DFT results

trigonal Ta3WTi2C6 (P-3m1, no. 164) (-1% uniaxial strain along [11-20]) was studied in r²SCAN, where its volume equals 10.6 Å^3/atom. Within HSE, monoclinic HfTiFe3Sb2 (Cm, no. 8) (Cm order) is found to have a volume of 15.1 Å^3/atom. monoclinic CuGe2As3 (Cc, no. 9) (at 0.5 GPa) was studied in MACE-MPA-0 (machine-learned potential), where its volume equals 22.3 Å^3/atom. Within r²SCAN, monoclinic Sr2AuZn (P21/m, no. 11) (-1.5% biaxial strain in the (001) plane) is found to have a volume of 30.0 Å^3/atom. Within GGA-PBEsol, Cs2KTbCl6 (P4/mmm) (P4/mmm order with 67% unlike pairs) is found to have a volume of 34.3 Å^3/atom. tetragonal WCo4Al3 (I4/mmm, no. 139) was studied in PET-OMat-S (machine-learned potential), where its volume equals 12.3 Å^3/atom. L12 FePd3 (at 7.5 GPa) was studied in HSEsol, where its volume equals 13.6 Å^3/atom. Within GGA-PBEsol, monoclinic Sc2Zr3Co2 (C2/m, no. 12) (at 1.5 GPa) is found to have a volume of 18.6 Å^3/atom. Within SOGGA, cubic PdTaF6 (Fm-3m, no. 225) (at 4 GPa) is found to have a volume of 17.9 Å^3/atom. Within HSE, Nb2Ga (I4/mmm) is found to have a volume of 17.0 Å^3/atom. UPSe (P4/nmm) was studied in GGA-PBEsol, where its volume equals 19.7 Å^3/atom. When it is measured, the volume is 21.30 Å³/atom (diffraction). hexagonal UAgSi (P63/mmc, no. 194) was studied in SevenNet-l3i5 (machine-learned potential), where its volume equals 19.0 Å^3/atom. Within PET-OMat-S (machine-learned potential), tetragonal Pt4Ni3PdAu4In4 (I4mm, no. 107) is found to have a volume of 16.4 Å^3/atom. Within PET-OMat-S (machine-learned potential), NiAs-type PtBi is found to have a volume of 23.6 Å^3/atom. In experiments on PtBi (P63/mmc), the volume is 22.13 Å³/atom (diffraction). triclinic C30H32N2O2 (P-1, no. 2) was studied in HSE06+D3(BJ) (remark: doubtful: the cell isn't fully relaxed), where its volume equals 8.6 Å^3/atom. In experiments on it, the volume is 9.14 Å³/atom (293 K, diffraction). rhombohedral K2MnGeF6 (R-3, no. 148) (+2% biaxial strain in the (0001) plane) was studied in r²SCAN, where its volume equals 15.7 Å^3/atom. InGa4AlN6 (Pmm2) was studied in GGA-PBEsol, where its volume equals 11.8 Å^3/atom. Ni3In (P63/mmc) (at 16 GPa) was studied in r²SCAN, where its volume equals 11.7 Å^3/atom. Within r²SCAN, RuAsS (P21) is found to have a volume of 16.3 Å^3/atom. In7Bi3As2Sb2 (R3m) was studied in r²SCAN, where its volume equals 34.6 Å^3/atom. Within MS1, IrGe (P213) is found to have a volume of 14.2 Å^3/atom. In experiments on IrGe (Pnma), the volume is 15.37 Å³/atom (diffraction). Fe5PtPdNi (Amm2) (+0.5% biaxial strain in the (001) plane) was studied in EAM (force field), where its volume equals 12.2 Å^3/atom. Within r²SCAN, tetragonal TiCo5As (P4/mmm, no. 123) (remark: doubtful) is found to have a volume of 12.1 Å^3/atom. tetragonal VCrPt6 (P4/mmm, no. 123) (+1.5% biaxial strain in the (001) plane) was studied in BEEF-vdW, where its volume equals 15.5 Å^3/atom.